DFT-PBEsol predicts that an indium atom occupying a zinc lattice site in MgZnGa (space group P-6m2, No. 187) (1 in every 12 substituted) has a density of states N(E) averaged over approximately E_F ± 0.4 eV of 0.282 states/eV per atom.
DFT-PBEsol gives the (100) surface plane of Y2Mo2Ge2C (space group C2/m, No. 12) (film 13.7 angstroms in thickness) a γ_surf of 2.46 J/m^2.
r²SCAN+SOC predicts that the (100) surface plane of K3F2Br (space group Immm, No. 71) (film 12.8 angstroms in thickness) has an ionization energy of 5.21 eV.
r²SCAN+D3(BJ) gives Hf3TiS4Se4 (space group Cm) a CBM effective mass of 0.69 m₀.
DFT-PBEsol gives a neutral titanium antisite on the vanadium site in a sheet of TiV2Se6 (27-atom simulation cell) a density of states N(E) averaged over approximately E_F ± 0.4 eV of 0.517 states/eV per atom, a spin polarization ratio near the Fermi energy of 9.57 % and a maximum local spin moment of 0.764 μB.
DFT-HSE06 predicts that LaCo2Ga5 (space group Immm, No. 71) has a calculated band gap of 0.00 eV.
DFT (LDA) predicts that Mg3Ga2GeO8 (space group Cm) has a calculated max. energy gap near E_F of 2.248 eV and a calculated E_LUMO − E_HOMO of 2.248 eV.
DFT-HSE06 gives the (10-11) surface plane of KSnF3 (space group R-3, No. 148) (film 5.3 angstroms in thickness) a calculated smallest direct gap of 4.928 eV.
SCAN0 predicts that Ta substituting for Ca (site 2 of 3) in breyite (CaSiO3) (space group P-1) (1 in 6) has a calculated max. energy gap near E_F of 4.355 eV, a calculated E_LUMO − E_HOMO of 2.374 eV, a net spin magnetization integrated over the cell of 3 μB and a maximum local spin moment of 1.860 μB.
DFT-HSE06 predicts that the (11-20) surface plane of wurtsalt ZnZrN2 (film 9.8 angstroms in thickness) has a γ_surf of 1.52 J/m^2.
WC gives Nb3MoCN2 (space group Immm) a density of states N(E) averaged over approximately E_F ± 0.2 eV of 0.401 states/eV per atom.
HSEsol predicts that the (10-10) surface plane of Sc3NiAu2 (space group P-3m1, No. 164) (film 8.0 angstroms in thickness) has a density of states N(E) averaged over approximately E_F ± 0.2 eV of 0.491 states/eV per atom.
DFT-r2SCAN predicts that ordered CsRhSe1.5S0.5 (space group Cm, No. 8) has a volume per atom of 24.8 A^3/atom.
DFT-PBEsol gives a lead atom occupying a tin lattice site (site 3 of 8) in ordered Sn0.5Ge0.4375Si0.0625 (space group P1, No. 1) (1 in every 16 substituted) a density of states N(E) averaged over approximately E_F ± 0.4 eV of 0.145 states/eV per atom.
DFT-r2SCAN gives the (001) surface of PdAg2 (space group I4/mmm) (5.9 Å film) (remark: doubtful) an electron work function of 4.22 eV.
DFT-HSE06 predicts that a gold atom occupying a ruthenium lattice site in RuPdGa2 (space group Fm-3m, No. 225) (1 in every 8 substituted) has a density of states N(E) averaged over approximately E_F ± 0.4 eV of 0.360 states/eV per atom.
optB88-vdW gives a neutral Ga vacancy (9-fold site) in YPd6Ga4 (space group P-6m2) (33-atom cell, from the pure elements) (remark: doubtful: it includes the strain energy of another functional's geometry) a defect formation enthalpy ΔH_f of 1.61 eV.
MACE-MPA-0 (machine-learned potential) predicts that HfCoSi (space group I4/mmm) has a lowest optical phonon frequency at Γ (imaginary shown as negative) of 87.69 cm^-1.
DFT-r2SCAN gives the (100) surface plane of MgTi2Ga2 (space group P4/mbm, No. 127) (film 3.5 angstroms in thickness) an avg. NN distance r_NN of 2.670 Å, a distance between the top and bottom atomic planes of the slab of 2.353 Å and a smallest interatomic separation of 2.626 Å.
PET-OMat-S (machine-learned potential) predicts that the (100) surface plane of BaRh2GeP (space group I4mm, No. 107) (film 8.0 angstroms in thickness) has a γ_surf of 1.01 J/m^2.
SOGGA gives a palladium atom occupying a copper lattice site (site 3 of 3) in Sr2Cu4AlGe3 (space group C222, No. 21) (1 in every 12 substituted) (remark: doubtful: it includes the strain energy of another functional's geometry) an energy of substitution of -1.03 eV.
DFT-r2SCAN predicts that a lead atom occupying an iron lattice site in KFeO2 (space group I-42d, No. 122) (1 in every 8 substituted) has an energy of substitution of 2.77 eV.
DFT (LDA) gives the (10-10) surface plane of ordered Ba0.5Sr0.5 (space group P-3m1, No. 164) (film 7.4 angstroms in thickness) (remark: doubtful: it includes the strain energy of another functional's geometry) a γ_surf of 0.38 J/m^2.
DFT-r2SCAN predicts that an iron atom occupying a palladium lattice site (12-fold site) in Pd7CuP2 (space group Fmmm, No. 69) (1 in every 21 substituted) has a density of states N(E) averaged over approximately E_F ± 0.4 eV of 0.493 states/eV per atom, a spin polarization ratio near the Fermi energy of -9.51 %, a net spin magnetization integrated over the cell of 3.397 μB and a maximum local spin moment of 3.358 μB.
DFT (LDA) predicts that Tl2SnF2Br2Cl2 (space group C2/m, No. 12) (remark: doubtful: it includes the strain energy of another functional's geometry) has a formation energy of -1.67 eV/atom.
SevenNet-0 (machine-learned potential) predicts that InAlBSb3 (space group Cm, No. 8) has a G_H of 11.90 GPa, an isotropic Young's modulus in the Voigt–Reuss–Hill (VRH) scheme of 33.08 GPa, a frequency of the highest optical mode at Γ in the computed cell of 481.5 cm^-1, a polycrystalline Poisson's ratio ν (Hill average) of 0.389, an empirical-model Hv of 1.797 GPa and a v_L (polycrystal) of 3.521 km s⁻¹.
DFT-PBEsol gives the (001) surface plane of Ta6WC7 (space group C2/m, No. 12) (film 13.9 angstroms in thickness) a γ_surf of 2.61 J/m^2.
DFT-r2SCAN predicts that a lead atom occupying an indium lattice site (next to 2 In and 8 Sb) in In6AsSb5 (space group P4mm, No. 99) (1 in every 12 substituted) has an energy of substitution of 0.09 eV.
DFT-r2SCAN predicts that a boron atom occupying an oxygen lattice site in Ti6CO2 (space group P-31m, No. 162) (1 in every 6 substituted) has an energy of substitution of 5.03 eV.
DFT-PBEsol predicts that Rb2NbI6 (space group Fm-3m, No. 225) has a formation energy of -1.11 eV/atom.
PBEsol+D3 gives fluorite-type BaF2 a volume per atom of 19.2 A^3/atom. Measurements on it find a volume of 19.86 Å³/atom (diffraction).
TPSS gives Ta2WMoO11 (space group R3m, No. 160) (remark: doubtful: it includes the strain energy of another functional's geometry) a formation energy of -2.35 eV/atom.